CH5ClNO3PZn (P21/c): calculated and measured properties

### Volume
| source | value | notes |
|---|---|---|
| r²SCAN+rVV10 | 10.8 Å³/atom | calculated |
| expt. | 11.09 Å³/atom | diffraction |